Calculations on Zr2CrWTa4C8 in P-1 with PBEsol+DMFT yield a maximum long-time d-shell magnetic moment in the paramagnetic phase of 1.632 Bohr magnetons and a largest unscreened (instantaneous) d-shell local moment of 2.426 Bohr magnetons.
With r2SCAN+D3(BJ), we obtain for SNF3 in Pnma a m_h* (harmonic average over directions) of 2.902 m₀.
With r2SCAN, we obtain for HfMo2O8Ti in P2/m, monoclinic a ΔH_f of -2.79 eV atom⁻¹.
With r2SCAN, we obtain for Al2CNNb4 in P-31m, trigonal a theoretical density of 6.549 g/cm³, an average distance from each atom to its closest neighbor of 2.342 Å, a unit-cell parameter a of 5.333 Å, a c of 13.94 Å and an average nearest-neighbor distance at the 3-coordinate Nb site of 2.175 Å.
With MACE-MPA-0 (machine-learned potential), we obtain for Gd2O2Te in I4/mmm an average volume per atom of 20.0 A^3/atom. As measured, Gd2O2Te (I4/mmm) has a volume of 19.67 Å³/atom (diffraction).
Calculations on LiNaBi2Se4 in P2/m with PBEsol yield an average volume per atom of 25.0 A^3/atom.
With mBEEF, we obtain for CdKO2Rb in I4mm, tetragonal (ε_biax = +3% in the (001) plane) a calculated E_gap of 2.15 eV.
Calculations on hexagonal HgO (ε_biax = -0.75% in the (10-10) plane) with HSE06+D3 (remark: doubtful) yield a m_h* (harmonic average over directions) of 1.539 m₀.
With EAM (force field), we obtain for Ag3Au2Pd4 in C2/m, monoclinic a B_0 of 156 GPa.
With PBEsol, we obtain for Ag8Li in P-3m1, trigonal a ΔH_f of -0.03 eV atom⁻¹.
With PBEsol+DMFT, we obtain for MnNi2Pt in P4/mmm, tetragonal (at a pressure of 2.5 GPa) a calculated E_gap of 0.00 eV.
With MS-B86bl, we obtain for SrAuO2 in C2/m (-1.5% uniaxial strain along [010], other dimensions held) a CBM effective mass of 0.54 m₀.